DFT results

crystal  symmetry  case  method  remark  result  lab value
WNbS4  P-6m2  uniaxial [11-20] strain of +2%  GGA-PBE  -  electronic DOS in a window of about ±0.2 eV centered on the Fermi energy 0.423 states/eV per atom  -
TiNbO4  P4/mmm  -  GGA-PBEsol  -  total magnetic moment per atom 0.16 μB per atom  -
SnCa  Cmcm  -  WC  -  V/N 29.6 Å³ per atom  -
19H-SiC  P3m1  -  Vashishta (force field)  -  V/N 10.3 Å³ per atom  volume = 10.34 Å³/atom (diffraction)
MoSi2-type Pd2Hf  -  +1.6% biaxial strain parallel to (001)  PET-OMAD-S (machine-learned potential)  -  V/N 16.8 Å³ per atom  -
CuBiSrSe3  Cmcm  -  GGA-PBEsol  -  CBM effective mass 0.26 mₑ  -
B27-TiB  -  -  GGA-PBE  -  cell length a 6.115 Å; cell parameter along the b axis 3.053 Å; unit cell dimension c 4.567 Å; ρ 4.572 g cm⁻³; mean distance to the closest neighbouring atom 2.083 Å; distance from boron to the closest atom in its first coordination shell 1.811 Å  a = 6.14, b = 3.06, c = 4.57 Å (polycrystal, Debye-Scherrer X-ray powder diffraction, on the paper's own axes), density = 4.56 g/cm³ (orthorhombic, theoretical (X-ray) density)
InSb  -  free-standing 2D crystal  GGA-PBE  -  heat of formation 0.11 eV atom⁻¹  -
Fe3In2  R-3m  -  GGA-PBEsol  -  total magnetic moment per atom 1.17 μB per atom  -
AlNi  R-3m  +1.6% biaxial strain parallel to (0001)  GGA-PBE  -  frequency of the lowest Γ-point optical mode (negative values denote imaginary frequencies) 191.9 cm^-1  -
CdSnO3  R32  +1.6% biaxial strain in the (11-20) plane  GGA-PBE  -  CBM effective mass 0.14 mₑ  -
Ga3Al2P5  R3m  -  GGA-PBEsol  -  heat of formation -0.47 eV atom⁻¹  -
Hf2ZrTiN4  Cm  +3% biaxial strain in the (010) plane  rSCAN  -  electronic DOS in a window of about ±0.2 eV centered on the Fermi energy 0.348 states/eV per atom  -
rock salt YbO  -  -  r²SCAN0  -  theoretical minimum direct energy gap 1.554 eV  YbO (Fm-3m): band gap = 0.25 eV (film, optical absorption)
ZnTe  -  -  PBEsol+U  -  Hill-averaged shear modulus G_H 24.42 GPa; Young's modulus (Voigt–Reuss–Hill average) 63.13 GPa; single-crystal elastic constant C11 71.85 GPa; single-crystal elastic constant C12 40.07 GPa; single-crystal elastic constant C44 32.58 GPa  shear modulus = 23.5 GPa, Young's modulus = 61.1 GPa, C11 = 71 GPa (sphalerite, single crystal), C12 = 40.8 GPa (zincblende, 298 K), C44 = 30.8 GPa (cubic)
Ga2ZnS2Se2  Cmm2  -  SevenNet-0+D3(BJ) (machine-learned potential)  without LO-TO splitting  highest optical phonon frequency at Γ 302 cm^-1  -
MgSrLi2P2O8  P-3  -  GGA-PBE  -  CBM effective mass 0.49 mₑ  -
BiCl3  -  free-standing 2D crystal  PW91  -  conduction band minimum below the vacuum level 4.51 eV  -
LaGdBr6  -  free-standing 2D crystal, in the GdYBr6 lattice  GGA-PBE  -  total magnetic moment per atom 0.88 μB per atom  -
CrNiO4  Cmcm  uniaxial [100] strain of -1%  CHGNet 0.3.0 (machine-learned potential)  -  V/N 12.1 Å³ per atom  unstrained CrNiO4 (Cmcm): volume = 11.51 Å³/atom (diffraction)
MoTa  P4/nmm  -  DFT-LDA  -  electronic DOS in a window of about ±0.2 eV centered on the Fermi energy 0.599 states/eV per atom; mean Fermi speed 7.171 10⁵ m/s  -
marcasite-type RuP2  -  -  r²SCAN  -  frequency of the lowest Γ-point optical mode (negative values denote imaginary frequencies) 197.9 cm^-1  -
NbTa5  P2/m  +0.5% biaxial strain parallel to (001)  r²SCAN  -  theoretical VBM–CBM gap 0.00 eV  -
ZnMg3S4  P4/mmm  -  optB88-vdW  -  V/N 17.8 Å³ per atom  -